tetragonal dimanganese antimonide (Mn2Sb) (P4/nmm) | DFT (PBEsol) (remark: not the ground state) | V/N: 15.5 Å^3/atom; vs experiment: volume 18.17 Å³/atom (diffraction)
trigonal ordered Ga0.5Al0.5N (P3m1) | DFT (PBEsol) | V/N: 10.9 Å^3/atom
cubic strontium fluoride | PW91 | V/N: 16.7 Å^3/atom; vs experiment: volume 15.54 Å³/atom (diffraction)
C40 tantalum digermanide | DFT (PBEsol) | V/N: 15.8 Å^3/atom; vs experiment: volume 15.79 Å³/atom (diffraction)
monoclinic aluminum phosphate (AlPO4) (P21) | DFT (PBE) | V/N: 16.2 Å^3/atom; vs experiment: AlPO4 (P3221): volume 12.88 Å³/atom (298 K, diffraction)
Ag (Fm-3m) | DFT (PBEsol) | V/N: 16.6 Å^3/atom; vs experiment: volume 17.05 Å³/atom (293 K, diffraction)
tetragonal ordered Cs0.5K0.5Br (P4/mmm) | SevenNet-l3i5 (machine-learned potential) | V/N: 38.4 Å^3/atom
trigonal Pb3Ge2Si (P3m1) | PET-OMAD-S (machine-learned potential) | V/N: 31.0 Å^3/atom
monoclinic yttrium niobate (YNbO4) (P2/c) | r2SCAN meta-GGA | V/N: 12.2 Å^3/atom; vs experiment: YNbO4 (C2/c): volume 12.36 Å³/atom (diffraction)
monoclinic Cd6Te4SSe (Cm) | PET-OMat-S (machine-learned potential) | V/N: 33.4 Å^3/atom
monoclinic YSc2In2N5 (C2/m) | r2SCAN meta-GGA | V/N: 12.5 Å^3/atom
monoclinic In3Ga3Al2As8 (Pm) | PET-OMat-S (machine-learned potential) | V/N: 25.8 Å^3/atom
monoclinic ScGaO3 (Cm) | MACE-MPA-0+D3(BJ) (machine-learned potential) | V/N: 11.4 Å^3/atom
tetragonal Lu2TaNbO8 (I-4m2) | DFT (PBE) | V/N: 14.4 Å^3/atom
gold (Au) | DFT (PBE) | V/N: 18.0 Å^3/atom; vs experiment: volume 16.96 Å³/atom (diffraction)
monoclinic TiW2NiGe8 (Pm) | PET-OMat-S (machine-learned potential) | V/N: 16.3 Å^3/atom
orthorhombic PtPb4 (Ccce) | DFT (PBEsol) | V/N: 27.0 Å^3/atom; vs experiment: PtPb4 (P4/nbm): volume 26.55 Å³/atom (diffraction)
SnGe7 (P-43m) | CHGNet 0.3.0 (machine-learned potential) | V/N: 25.4 Å^3/atom
cubic ordered PbTe0.25Se0.75 (Pm-3m) | DFT (PBEsol) | V/N: 29.8 Å^3/atom
zinc-blende GaP (F-43m) | PET-MAD-S 1.6 (machine-learned potential) | V/N: 20.2 Å^3/atom; vs experiment: volume 20.24 Å³/atom (diffraction)
monoclinic ordered Hf0.75Zr0.25S2 (C2/m) | PBE+D3(BJ) | V/N: 21.7 Å^3/atom
monoclinic magnesium metagermanate (MgGeO3) (C2/m) | DFT (PBEsol) | V/N: 10.1 Å^3/atom; vs experiment: MgGeO3 (C2/c): volume 10.88 Å³/atom (293 K, diffraction)
monoclinic InAlGaN3 (Cc) | DFT (PBEsol) | V/N: 12.2 Å^3/atom
trigonal PbTiCl3I3 (P3) | PBE+D3(BJ) | V/N: 33.9 Å^3/atom
orthorhombic molybdenum digermanide | DFT (PBE) | V/N: 16.0 Å^3/atom; vs experiment: volume 15.65 Å³/atom (diffraction)
α-iron | EAM (force field) | V/N: 11.6 Å^3/atom; vs experiment: volume 11.76 Å³/atom (298 K, diffraction)
BiSbSTe2 (R3m) | MACE-MPA-0+D3(BJ) (machine-learned potential) | V/N: 29.6 Å^3/atom
orthorhombic Si2GeO6 (C222) | DFT (PBE) | V/N: 15.1 Å^3/atom
tetragonal Na2MgS2 (P-4m2) | DFT (PBEsol) | V/N: 24.6 Å^3/atom
tetragonal Cs2Ca2Br5Cl (I4/mmm) | DFT (PBE) | V/N: 37.4 Å^3/atom
GeS (R3m) | DFT (PBE) | V/N: 20.8 Å^3/atom; vs experiment: GeS (Pnma): volume 20.48 Å³/atom (diffraction)
rhombohedral Sc3BIn (R-3m) | r2SCAN meta-GGA | V/N: 20.6 Å^3/atom; vs experiment: Sc3BIn (Pm-3m): volume 18.96 Å³/atom (diffraction)